First-principles data

ordered InSb₀.₂₅As₀.₇₅ (I4̄2m, No. 121) by r2SCAN => mean atomic volume 30.1 Å3/atom
alpha-Cu₂BaSe₂ by r2SCAN+rVV10 => mean atomic volume 21.3 Å3/atom [observed: volume 21.75 Å³/atom (diffraction)]
Ni6InSn (P-6m2) by r2SCAN => mean atomic volume 12.6 Å3/atom
AlBaRbF₆ (F4̄3m, No. 216) by r2SCAN+rVV10 => mean atomic volume 14.7 Å3/atom
ZnHfB₂O₆ (P3̄1c, No. 163) by PBE => mean atomic volume 10.3 Å3/atom
FeF₃ (Cmmm, No. 65) by r2SCAN => mean atomic volume 15.4 Å3/atom [observed: FeF3 (R-3c): volume 12.98 Å³/atom (diffraction)]
BeNaN (Pnma, No. 62) by r2SCAN => mean atomic volume 11.4 Å3/atom
MnCa₂O₃ (Immm, No. 71) by r2SCAN+U => mean atomic volume 12.8 Å3/atom
RuNaP (P4/nmm, No. 129) by r2SCAN => mean atomic volume 17.6 Å3/atom
Sn₃Cd₃Hg₂Rh₈ (Pm3̄m, No. 221) by r2SCAN => mean atomic volume 16.4 Å3/atom
low-cristobalite AlPO4 (C2221) by PBE => mean atomic volume 15.8 Å3/atom [observed: AlPO4 (P3121): volume 12.86 Å³/atom (diffraction)]
Bi₃CaCs₂ (P6₃/mmc, No. 194) by PBE => mean atomic volume 41.5 Å3/atom
NaKSO₄ (Cc, No. 9) by r2SCAN => mean atomic volume 14.4 Å3/atom [observed: NaKSO4 (P3m1): volume 13.96 Å³/atom (diffraction)]
Tl₃CdCs (I4̄m2, No. 119) by r2SCAN => mean atomic volume 35.4 Å3/atom
VAuS₂ (R3m, No. 160) by r2SCAN => mean atomic volume 18.0 Å3/atom [observed: VAuS2 (P63/mmc): volume 16.49 Å³/atom (diffraction)]
Co₂NiO₄ (Imma, No. 74) by HSE06 => mean atomic volume 9.5 Å3/atom